1. Cs2TeCl4IBr [I4mm]: DFT (LDA) (remark: doubtful: it includes the strain energy of another functional's geometry) energy of formation -1.41 eV/atom
2. InPt2MgBa [I-4m2]: DFT (LDA) energy of formation -0.75 eV/atom
3. D0c AlPt3: WC energy of formation -0.74 eV/atom; vs experiment: AlPt3 (P4/mbm): formation enthalpy = -280 kJ/mol (quoted from the de Boer 1988 and Pretorius 1991 compilations)
4. Ni2Co3 [C2/m]: DFT-PBEsol energy of formation 0.00 eV/atom
5. Au2RhY [P4/mmm]: DFT-PBEsol energy of formation -0.69 eV/atom
6. In2Co3Ge [Cmmm]: DFT-r2SCAN energy of formation 0.18 eV/atom
7. AlCuBr4 [I-4]: DFT (LDA) energy of formation -1.17 eV/atom
8. YRb3I6 [R-3]: AM05 (remark: doubtful: it includes the strain energy of another functional's geometry) energy of formation -1.55 eV/atom